First-principles data

Compound; Space group; System; Theory; Remark; Result; observed
PdNb7Se; P4/nmm, no. 129; -; rev-vdW-DF2; -; volume 17.9 Å³/atom; -
V2PbO7; P21, no. 4; -; r²SCAN+U; -; volume 17.1 Å³/atom; -
BiSn2Ga; I-42d, no. 122; -; r²SCAN+rVV10; -; formation energy 0.05 eV/atom; -
NbWC; P4/nmm; -; r²SCAN; -; magnetic moment 0.00 μB/atom; -
K24Hg4BiAsTe10; R3m; -; HSE06; -; theoretical least direct gap 1.47 eV; -
Zr4Hf4RbCsN10; P-3m1, no. 164; -; r²SCAN; -; bulk modulus 50 GPa; -
Mo3AlB8; P6/mmm; -; r²SCAN; -; "density 6.38 g/cm³; cohesive energy 6.07 eV/atom; states at Fermi level 0.326 per eV per atom"; -
Co3Ni2BeGe3; P3m1; -; r²SCAN; -; "shear modulus 37 GPa; Young's modulus 104 GPa"; -
Pt2YK(001) surface; P4/mmm, no. 123; -; r²SCAN; -; surface energy 0.46 J/m2; -
NiIrSb; P63/mmc; (21-30) surface, no spin; r²SCAN; perhaps lowered by a distortion; surface energy 0.63 J/m2; -
Ti6RhGa; P-6m2; neutral Ga vacancy; r²SCAN; -; change of the net moment by a vacancy -5.69 μB; -
KGdO2; R-3m; -; an estimate of Ce³⁺'s light (PBEsol ΔSCF and a learned potential's force constants, scaled to measurement); -; estimated energy of Ce³⁺'s 5d-4f emission 2.28 eV; -
ZnMgO2; I41/amd, no. 141; gap: G0W0, wavelength: 589, thickness: 500; r²SCAN with independent particles and G0W0's gap, at 589 nm; -; "refractive index at 589 nm, if that lies below the direct gap 1.86; birefringence at 589 nm, if that lies below the direct gap 0.025"; -
tungsten digermanide(001) surface; I4/mmm, no. 139; -; RPBE; -; adsorption energy of whole CO in RPBE -0.49 eV; -
Ti2GeSi3(001) surface; Amm2, no. 38; -; r²SCAN; -; "adsorption energy of H by r2SCAN -0.25 eV; adsorption energy of CO by r2SCAN -1.06 eV; adsorption energy of H less that of CO by r2SCAN 0.81 eV"; -
BiSrO3; P42/n, no. 86; -; r²SCAN; -; formation energy -1.97 eV/atom; -
Al14Ca11O32(31-2) surface; C2, no. 5; -; r²SCAN; may be polar; surface energy 1.31 J/m2; -
CsYH4; P4/mbm; -; r²SCAN; -; formation energy -0.36 eV/atom; -
MnLi15PO7; P1, no. 1; -; r²SCAN; -; magnetic moment 0.00 μB/atom; -
SnZn6O8; Fm-3m, no. 225; -; r²SCAN; -; "shear modulus 63 GPa; Young's modulus 168 GPa"; -
calcite-type indium borate; -; face: (1 0 4), atoms: as cut; a search for surface states (r²SCAN); -; "theoretical part of the gap that surface states fill 1.02 eV; theoretical reach of filled surface states into the gap 0.46 eV; theoretical reach of empty surface states into the gap 0.55 eV"; -
Gd4Pt2N; Fd-3m; -; r²SCAN; -; "density 11.59 g/cm³; energy above competing phases 67 meV/atom; cohesive energy 5.81 eV/atom; states at Fermi level 0.56 per eV per atom"; -
pyrochlore lutetium stannate; -; ion: Cu, by: interstitial, directions: 1; a search for hops corrected in HSE06 (with a learned potential, which alone relaxed some or all structures); -; migration barrier for interstitial Cu along the easiest path, by HSE06 1.71 eV; -
cobalt(III) oxide; R-3c, no. 167; -; r²SCAN+U; -; formation energy -1.18 eV/atom; -
CuSiB6; Cmce; -; HSE06; -; "theoretical least direct gap 2.04 eV; density 3.67 g/cm³; energy above competing phases 36 meV/atom"; -
Bi2Li2RbSbTe3Se3; C2/m, no. 12; -; HSE06; -; "theoretical least direct gap 1.70 eV; theoretical band gap with spin-orbit coupling 0.93 eV"; -
Al9Mg7Sr2BaCsN16(130) surface; P1, no. 1; -; r²SCAN; may be polar; surface energy 1.40 J/m2; -
CuNb4Ge3; I4/mcm, no. 140; -; r²SCAN; -; "density 8.53 g/cm³; energy above competing phases 33 meV/atom; cohesive energy 5.59 eV/atom; states at Fermi level 0.42 per eV per atom"; -
Li29Mg2O(CN2)15(NH2); Cm, no. 8; -; r²SCAN; -; bulk modulus 48 GPa; -
Ge9As; R3m, no. 160; -; r²SCAN+rVV10; -; volume 22.6 Å³/atom; -
MgB7; Imma; -; HSE06; -; theoretical band gap 2.16 eV; band gap 1.9 eV (single crystal, UV-vis spectroscopy)
Sc5GeS5; C2/m, no. 12; -; r²SCAN; -; formation energy -1.98 eV/atom; -